DFT results

[PET-OMat-S (machine-learned potential)] Ni₃Sn₂Sb₂ (nickel tin antimonide) (space group C2/m): incompressibility = 98 GPa
[PBEsol] cubic perovskite caesium calcium fluoride (space group Pm3̄m): theoretical largest E_g near the Fermi energy = 7.055 eV, theoretical occupied-unoccupied gap = 7.055 eV
[r2SCAN] Co (cobalt metal), film with its surfaces parallel to the (0001) planes, approx. thickness 14 Å, Ag instead of the outermost Co: magnetic moment = 1.28 μB/atom
[HSE06] MgGeP2 (space group Pna21), (010) surface, 12.2 Å film: theoretical energy band gap = 2.16 eV; vs experimental value: bulk MgGeP2 (sphalerite, F-43m): band gap = 2.0 eV
[rev-vdW-DF2] ScGe₂SbS₅ (space group P3m1), free-standing 2D crystal, 1L nanosheet (remark: doubtful): EA = 5.70 eV
[r²SCAN+D3(BJ)] HfSSe (space group P2₁/m), free-standing 2D crystal, N = 3 layers: ionization energy = 6.15 eV
[HSE06] cubic gallium monoarsenide, (110)-oriented surface, slab thickness = 8.0 Å: EA = 3.69 eV; vs experimental value: electron affinity = 4.07 eV (single crystal, (110) face, photoelectric threshold minus gap)
[PET-OMat-S+D3(BJ) (machine-learned potential)] InBPSb (space group P3m1), (11-20) surface, 5.8 Å film: specific surface energy = 0.76 J/m^2
[PBE] B₄PN₃ (space group P4̄3m): theoretical density = 3.262 g/cm3, average nearest-neighbor distance = 1.670 angstrom, cell length a = 3.897 angstrom, mean interatomic distance between nitrogen and its 4 nearest neighbouring atoms = 1.648 angstrom, mean interatomic distance between phosphorus and its 4 nearest neighbouring atoms = 1.818 angstrom
[PBEsol] FeCoB₂ (iron cobalt boride) (space group Pmc2₁), (010)-oriented surface, slab thickness = 7.8 Å: magnetic moment = 0.47 μB/atom
[PBEsol] rock salt columbium carbide (space group Fm3̄m), Hf(Nb), on 1 of 16 sublattice sites: D(E) averaged from about 0.4 eV below to about 0.4 eV above E_F = 0.355 states/eV per atom
[PET-MAD-S 1.6 (machine-learned potential)] Ta-Co compound Ta₂Co (space group I4/mcm): V/N = 15.3 Å³ per atom; vs experimental value: volume = 15.49 Å³/atom (diffraction)